First-principles data

According to r2SCAN, intermetallic CaPtGaAl$_2$ (No. 107) has a (ρλ)_c of 12.30 10⁻¹⁶ Ω m². At the LDA level, CdZnGe$_2$As$_4$ (No. 82) (remark: without LO-TO splitting) shows a top zone-centre optical mode of 270 1/cm. According to PBEsol, ordered Cs$_{0.75}$Rb$_{0.25}$I (No. 65) (lattice fixed to that of Cs$_3$RbBr$_4$) has a theoretical lowest direct bandgap of 3.987 eV. At the PBEsol level, YCuS$_2$ (yttrium copper sulfide) (No. 166) shows a static ε$_r$ of 11. According to vdW-DF-C09, MnSe (manganese selenide) (No. 36) has a highest spin magnetic moment among all atomic sites of 4.177 μB. At the HLE17 level, zinc-blende BeSe (F-43m) (+2.4% biaxial strain in the (111) plane, other dimensions held) shows a theoretical lowest direct bandgap of 4.762 eV. When unstrained BeSe (zincblende, F-43m) is measured, the smallest direct gap is 5.5 eV (direct gap at zone centre). According to HISS, CsSnBr$_3$ (cesium tin bromide) (No. 140) has a theoretical E$_{gap}$ of 1.3 eV. According to HSE06, WZ gallium arsenide has a unit cell dimension a of 4.007 Å, a c-axis lattice parameter of 6.599 Å, a theoretical density of 5.236 g cm⁻³, a mean NN distance of 2.458 Å, a shortest Ga nearest-neighbour distance of 2.458 Å and a longest Ga bond length in the first coordination shell of 2.469 Å. Experiment gives it a = 3.989, c = 6.564 Å (powder). Experiment gives GaAs (cubic, F-43m) a density of 5.32 g/cm³ (298 K). According to r2SCAN+SOC, Sc$_2$InAl$_3$As$_6$ (scandium indium aluminum arsenide) (No. 6) (remark: doubtful: it includes the strain energy of another functional's geometry) has a ΔE$_f$ of -0.6 eV atom⁻¹. At the r2SCAN level, intermetallic CaZrBi$_2$ (No. 166) (+1.2% uniaxial deformation along [1-100]) shows a c-axis lattice parameter of 22.30 Å, a theoretical density of 7.559 g cm⁻³, a mean NN distance of 3.068 Å, a shortest Bi nearest-neighbour distance of 3.021 Å, a longest Bi bond length in the first coordination shell of 3.214 Å and a mean strain normal to the load axis of -0.369 %. At the PBEsol level, MoSi2-type Ti$_2$Pd shows a ρ$_{0λ}$ within the basal plane of 10.24 10⁻¹⁶ Ω m² and a (ρλ)_c of 13.71 10⁻¹⁶ Ω m². At the AM05 level, Cd$_2$Zn$_2$S$_3$Se (No. 25) shows an atomic volume of 23 Å³ per atom.